Computed values

HSE06 run on trigonal K3ClI2 (P-3m1), sulfur atom occupying an iodine lattice site (S_{I}), substituted fraction x = 1/8 (remark: doubtful: the cells may be in different spin or electronic states, so their differences needn't come from the stated change) finished: calculated largest Eg near the Fermi energy = 2.979 eV
rev-vdW-DF2 run on W2SSe3 (P3m1) finished: calculated largest Eg near the Fermi energy = 0.775 eV, calculated electronic gap between occupied and empty levels = 0.775 eV
HSE06+D3(BJ) run on tetragonal ordered CsCl0.5Br0.5 (P4/mmm), sulfur atom occupying a chlorine lattice site (S_{Cl}), substituted fraction x = 1/8 finished: calculated largest Eg near the Fermi energy = 3.312 eV, calculated electronic gap between occupied and empty levels = 1.897 eV, total magnetization of the cell = 1 μB, maximum site-projected spin moment = 0.505 μB
HSE06 run on InAlAsP (P3m1) finished: calculated largest Eg near the Fermi energy = 2.149 eV, calculated electronic gap between occupied and empty levels = 2.149 eV
HSEsol run on indium(II) telluride (InTe), two-dimensional crystal finished: calculated largest Eg near the Fermi energy = 2.316 eV, calculated electronic gap between occupied and empty levels = 2.316 eV
PBE run on cubic ordered Ga0.25Al0.75N (P-43m), carbon atom occupying a nitrogen lattice site (C_{N}), substituted fraction x = 1/16 finished: calculated largest Eg near the Fermi energy = 2.652 eV, calculated electronic gap between occupied and empty levels = 0.000 eV; vs measured: Ga0.25Al0.75N (alloy, P63mc): band gap = 5.2 eV (film, doped, 295 K, photoluminescence)
HSE06@PBE run on monoclinic Ba2BiTaO6 (Pm), neutral native oxygen interstitial (O_{i}), 30-atom supercell (remark: doubtful) finished: calculated largest Eg near the Fermi energy = 1.734 eV; vs measured: Ba2BiTaO6 (R-3): band gap = 3.2 eV (film, 40 nm, optical absorption)
mBJ run on monoclinic ordered Sn0.5Ge0.25Si0.25O2 (C2/m), neutral antisite silicon on the tin sublattice (Si_{Sn}), 36-atom supercell finished: calculated largest Eg near the Fermi energy = 2.489 eV, calculated electronic gap between occupied and empty levels = 2.489 eV
LDA run on rhombohedral Tl3SbS3 (R3m) finished: calculated largest Eg near the Fermi energy = 1.374 eV, calculated electronic gap between occupied and empty levels = 1.374 eV; vs measured: band gap = 1.48 eV (direct)
PBE run on cubic Cs2PdF6 (Fm-3m), gold atom occupying a palladium lattice site (Au_{Pd}), substituted fraction x = 1/4 finished: calculated largest Eg near the Fermi energy = 0.833 eV, calculated electronic gap between occupied and empty levels = 0.504 eV
GFN1-xTB (tight binding) run on tetragonal ordered Ge0.5Si0.5C (P-4m2), neutral antisite germanium on the silicon sublattice (Ge_{Si}), 32-atom supercell finished: calculated largest Eg near the Fermi energy = 2.317 eV, calculated electronic gap between occupied and empty levels = 2.317 eV
HSE06@PBE run on monoclinic LaLuTa2O8 (C2), neutral antisite lanthanum on the tantalum sublattice (La_{Ta}) (site 1 of 2), 24-atom supercell finished: calculated largest Eg near the Fermi energy = 3.652 eV, calculated electronic gap between occupied and empty levels = 1.875 eV, total magnetization of the cell = 2 μB, maximum site-projected spin moment = 0.291 μB
HSE06 run on gallium monoselenide (GaSe), neutral vacancy on the gallium sublattice (V_{Ga}) in a sheet, +2% in-plane biaxial strain, 36-atom supercell finished: calculated largest Eg near the Fermi energy = 1.251 eV, calculated electronic gap between occupied and empty levels = 0.061 eV, maximum site-projected spin moment = 0.042 μB
HSE06@PBE run on orthorhombic ordered Ge0.25Si0.75O2 (Cmmm), neutral vacancy on the oxygen sublattice (V_{O}) (site 2 of 3), 24-atom supercell finished: calculated largest Eg near the Fermi energy = 4.314 eV, calculated electronic gap between occupied and empty levels = 4.314 eV
HSE06@PBE run on orthorhombic Zr2HfSiO8 (Cmmm) finished: calculated largest Eg near the Fermi energy = 4.362 eV, calculated electronic gap between occupied and empty levels = 4.362 eV
PBE0@PBE run on CaMg3O8 (R-3), Sr substituting for Mg, 1 in 12 finished: calculated largest Eg near the Fermi energy = 6.591 eV, calculated electronic gap between occupied and empty levels = 6.591 eV